Computed values

formula  symmetry  system  method  average volume per atom [Å³ per atom]  measured
CuFe<sub>7</sub>  Fm-3m  -  HSE12s  13.2  -
Co<sub>2</sub>Cu<sub>5</sub>Ni<sub>5</sub>  C2/m  under biaxial strain of -0.75% in the (001) plane  r²SCAN  10.9  -
Pb3P4  P-43m  -  PET-OMat-S (machine-learned potential)  28.2  -
C<sub>4</sub>H<sub>5</sub>N<sub>3</sub>O<sub>5</sub>  P-1  under biaxial strain of -1.5% in the (001) plane  rVV10  9.4  unstrained C4H5N3O5 (P-1): volume = 9.84 Å³/atom (170 K, diffraction)
Al<sub>2</sub>GaInN<sub>4</sub>  C2/m  -  PET-OMat-S (machine-learned potential)  9.9  -
PtSe<sub>2</sub>  R-3m  -  vdW-DF2  25.8  PtSe2 (P-3m1): volume = 20.18 Å³/atom (diffraction)
Ag  Fm-3m  under biaxial strain of -1.5% in the (110) plane  MS-B86bl  16.9  unstrained Ag (Fm-3m): volume = 16.87 Å³/atom (diffraction)
Bi<sub>3</sub>Se<sub>4</sub>  R-3m  at 0.5 GPa  r2SCAN+D3(BJ)  28.6  Bi3Se4 (R-3m) at ambient pressure: volume = 29.67 Å³/atom (diffraction)
Ag<sub>7</sub>Cu  P4/mmm  -  r²SCAN  16.6  -
Cu<sub>3</sub>Mo<sub>3</sub>Ru<sub>2</sub>  R32  -  r²SCAN  13.8  -
Cd<sub>5</sub>Hg<sub>2</sub>Se<sub>7</sub>  R3m  -  SevenNet-l3i5 (machine-learned potential)  30.2  -
C16H8N2  P-1  at 4 GPa  HSE06+D3  8.7  C16H8N2 (P-1) at ambient pressure: volume = 10.40 Å³/atom (293 K, diffraction)
Bi<sub>6</sub>Ce<sub>2</sub>LaSn<sub>3</sub>  C2/m  uniaxial strain ∥ [010]: +2%  r²SCAN  29.4  -
GeSi<sub>3</sub>TiZr  C2  -  r²SCAN  15.8  -
CdPb<sub>4</sub>Se<sub>2</sub>Te<sub>3</sub>  R3m  -  r²SCAN  40.5  -
IrNiSi  P4/nmm  -  GGA-PBEsol  12.2  -